Calculated properties

1. trigonal InGa2N3 [P3m1], Mn substitutional on Ga (Mn_Ga) (site 3 of 4), 1 in 12: PET-OMat-S (machine-learned potential) substitution energy 1.56 eV
2. RhPt [P4/mmm]: DFT-PBE volume 14.8 Å³/atom
3. trigonal ordered InSe0.5S0.5 [P-3m1], 2D form, 2 layers: PBE+D3(BJ) electron affinity 4.78 eV
4. cubic ZrTa3C4 [Pm-3m]: DFT-PBEsol lattice constant a 4.491 Å
5. trigonal B3AlN4(11-20) surface [P3m1], 6.7 Å film: DFT (LDA) theoretical smallest direct gap 2.263 eV
6. wurtzite Si0.5Ge0.5(10-10) surface [P6_3mc], 13.5 Å film, hydrogen-capped: HSE06@PBE theoretical band gap 1.34 eV [experimental value: Si0.5Ge0.5 (alloy, amorphous): optical gap = 1.43 eV (film, hydrogenated a-Si,Ge:H, about 50 at.% Ge, magnetron sputtered, Tauc plot)]
7. rock-salt CdS [Fm-3m]: DFT (r2SCAN) volume 20.3 Å³/atom [experimental value: CdS (F-43m): volume = 24.81 Å³/atom (diffraction)]
8. tetragonal RuNi2AgAl4 [P4/mmm], neutral Ni antisite on the Ag site (Ni_Ag), 32-atom cell, from the pure elements: optB88-vdW (remark: doubtful: it includes the strain energy of another functional's geometry) formation energy -2.10 eV
9. rhombohedral Sb2Se2Te [R-3m]: SevenNet-l3i5+D3(BJ) (machine-learned potential) formation energy -0.21 eV/atom
10. rock-salt YN(110) surface [Fm-3m], 6.9 Å film: DFT-PBE electron affinity 1.91 eV
11. NbSeTe [P-6m2], As substituting for Se (site 1 of 2), 1 in 12: DFT-PBE (remark: doubtful) density of states within about 0.4 eV of the Fermi level 0.814 states/eV per atom
12. H2NiO2 [P-3m1], neutral O vacancy, under +0.75% of biaxial strain in the (0001) plane, 45-atom cell, from the pure elements: DFT-PBEsol (remark: doubtful: it includes the strain energy of another functional's geometry) formation energy 3.45 eV
13. rhombohedral Fe2Sc3InS8 [R-3m]: DFT-PBEsol (remark: doubtful) density of states within about 0.4 eV of the Fermi level 0.457 states/eV per atom, spin polarisation near the Fermi level -96.17 %
14. Pb2SeSO6, 2D form: DFT-PBE electron effective mass 0.98 m_e
15. CoTi, (110) surface slab, about 8 Å thick, with Mn for the outermost Ti: DFT-PBEsol mean distance to the nearest neighbour 2.410 Å, height between the outermost atoms 6.104 Å, distance from a replaced site to the nearest atom of the rest of the film 2.517 Å
16. cattierite (CoS2), (001) face, 8.1 Å film: MACE-MPA-0 (machine-learned potential) surface energy 0.44 J/m2